DFT results

Crystal, Space group, System, Theory, Result, experimental value
PbTi3, I4/mmm, -, r2SCAN, density of states within about 0.2 eV of the Fermi energy 1.154 states/eV per atom; Fermi-surface average of vF 2.424 10⁵ m/s, -
Pt2TiS5Se, P3m1, -, r2SCAN+D3(BJ), mean atomic volume 19.4 Å³ per atom, -
hafnium(IV) selenide, Pca21, -, HSE06, calculated band gap 1.50 eV, "HfSe2 (CdI2-type layered hexagonal, P-3m1): band gap = 1.22 eV (single crystal, 300 K, optical absorption)"
vanadium(IV) oxybromide, Immm, spins antiparallel between neighbouring (110) planes, rev-vdW-DF2, mean atomic volume 20.7 Å³ per atom, -